Formula  Space group  measured  Method  Remark  Result
CoF3K  I4/mcm  CoF3K (Pm-3m): ordered moment 3.33 μB (powder, for Co, neutron diffraction)  r²SCAN  -  highest magnetic moment on any atom 2.54 μB; magnetization 0.00 T; energy by which FM order is favored over the best competing order -79 meV per magnetic atom
CuPa2  R-3m  -  optB86b-vdW  -  E_form 0.16 eV per atom
Cu3Au-type InZr3  -  -  the RPA on formation and cohesion (on PBEsol's orbitals)  -  cohesive energy E_coh from ACFDT-RPA 5.38 eV per atom
ullmannite-type BiIrS  -  -  HSE  -  calculated electronic band gap 1.41 eV
CsO2  Fmmm  -  r²SCAN+U  -  magnetization M 0.00 μB per atom
CsSiCl3  R3m  -  r²SCAN+rVV10  -  volume 31.2 Å3/atom
Rb3V2F9  R3m  -  r²SCAN+U  -  calculated electronic band gap 1.75 eV
LiBePO4  R3  -  DD-r²SCANH  -  difference between the lowest direct and fundamental band gaps (E_dir − Eg) in DD-r2SCANH 0.11 eV
calcite-type AlBO3  R-3c  volume 7.91 Å³/atom (diffraction), bulk modulus 207.2 GPa (synchrotron powder XRD in a diamond anvil cell at room temperature)  AFQMC on the volume (with the RPA's size correction and r²SCAN's curve)  -  equilibrium volume V0 from auxiliary-field QMC 7.94 Å3/atom; AFQMC bulk modulus 219 GPa
Cl4K2Mo  I4/mmm  -  HSE  -  calculated electronic band gap 3.35 eV
CsV2P5O16  Pc  -  r²SCAN+U  the magnetic order is undecided  highest magnetic moment on any atom 1.54 μB; magnetization 0.14 T
cotunnite-type O2Zr  -  O2Zr (phase not stated): band gap 5.8 eV (indirect)  HSE  -  calculated electronic band gap 4.44 eV
Cs3HMn2P2  I4/mmm  -  r²SCAN  -  crystallographic density Dx 4.03 g/cm^3; ΔE vs. competing phases 20 meV per atom; cohesive energy per atom 2.74 eV per atom
ClNeO4Rb  P63mc  -  r²SCAN  -  r2SCAN-calculated ε_inf 1.98
Au2EuF8  I422  -  r²SCAN  -  E_form -2.13 eV per atom
FeKNaO5P  P21/m  -  HSE  -  highest magnetic moment on any atom 3.71 μB; magnetization 0.00 T; energy by which FM order is favored over the best competing order -248 meV per magnetic atom